Computed values

compound & symmetry & system & theory & result & experimental value \\
\hline
orthorhombic Lu$_2$CuO$_4$ & Cmce & - & DFT-r2SCAN & mean atomic volume 12.0 Å³ per atom & - \\
hexagonal Tl$_3$Ag$_2$CuTe$_3$ & P$\bar{6}$2m & - & r²SCAN+rVV10 & bulk modulus B$_0$ 37 GPa & - \\
CaPt3As2 & Imma & - & DFT-r2SCAN & net magnetization 0.00 μB/atom & - \\
triclinic Zr$_2$IBrCl$_2$ & P$\bar{1}$ & - & DFT-HSE06 & calculated band-gap energy 1.09 eV & - \\
monoclinic MgVBrCl$_3$ & P2/m & - & r²SCAN linear response, mean field & molecular-field Néel point from a linear-response calculation 541 K & - \\
BaBi2F8 & R-3m & - & DFT-PBE & net magnetization 0.00 μB/atom & - \\
monoclinic Li$_4$SbS$_2$I$_3$ & P2$_1$ & - & r²SCAN+D4 & density 3.89 g/cm^3; decomposition energy (negative if stable) 40 meV/atom & - \\
orthorhombic EuB$_2$O$_3$F$_2$ & Pnc2 & - & DFT-r2SCAN & mean atomic volume 9.7 Å³ per atom & - \\
orthorhombic lanthanum indate & - & - & DFT-HSE06 & calculated band-gap energy 4.34 eV & - \\
tetragonal LaCu$_4$Ga$_2$ & I4/mmm & - & DFT-r2SCAN & density 8.11 g/cm^3; crystal binding energy relative to isolated atoms 3.85 eV/atom; electronic DOS g(E$_F$) 0.351 per eV per atom & - \\
rhombohedral Mn$_3$SiC & R$\bar{3}$m & - & DFT-r2SCAN & formation energy per atom -0.09 eV/atom & - \\
orthorhombic Cu$_4$FeS$_5$ & Cmc2$_1$ & - & DFT-PBE & net magnetization 0.00 μB/atom & - \\
tetragonal Cs$_2$PdBi$_2$ & P4/mmm & - & DFT-PBE & density 5.53 g/cm^3; decomposition energy (negative if stable) 119 meV/atom; crystal binding energy relative to isolated atoms 2.33 eV/atom; electronic DOS g(E$_F$) 0.64 per eV per atom & - \\
RbO3 & I4/mcm & - & DFT-r2SCAN & mean atomic volume 18.8 Å³ per atom & - \\
Nb5GeB2 & I4/mcm & - & DFT-r2SCAN & density 8.04 g/cm^3; decomposition energy (negative if stable) -37 meV/atom; crystal binding energy relative to isolated atoms 6.73 eV/atom; electronic DOS g(E$_F$) 0.37 per eV per atom & - \\
Rb2TeSe4 & Cmcm & - & r²SCAN+rVV10 & mean atomic volume 31.8 Å³ per atom & - \\
trigonal ScBe$_2$C$_2$ & P$\bar{3}$m1 & - & DFT-r2SCAN & C p-projected N(E$_F$) 0.252 per eV per atom of any kind & - \\
tetragonal ScNiSi & P4/nmm & ISPIN = 1 & DFT-r2SCAN & density 4.75 g/cm^3; crystal binding energy relative to isolated atoms 5.27 eV/atom; electronic DOS g(E$_F$) 0.963 per eV per atom & - \\
NaNbTe2 & P63/mmc & - & r²SCAN+rVV10 & formation energy per atom -0.77 eV/atom & - \\
tetragonal CaUTiO$_6$ & P4/nmm & ISPIN = 1 & r²SCAN+U & density 5.50 g/cm^3 & - \\
CaSnO3 & R-3 & - & r²SCAN+U & mean atomic volume 13.4 Å³ per atom & volume 13.29 Å³/atom (diffraction) \\
tetragonal SrTiN$_2$ & P4/nmm & - & DD-r²SCANH with spin-orbit coupling & calculated band-gap energy 2.12 eV & band gap 1.63 eV (polycrystal, optical absorption edge) \\
rhombohedral Mn$_3$Fe$_3$Al$_2$C & R3m & - & DFT-r2SCAN & calculated band-gap energy 0.00 eV & - \\
MnFeBO4 & Pnma & - & DFT-r2SCAN & formation energy per atom -2.08 eV/atom & - \\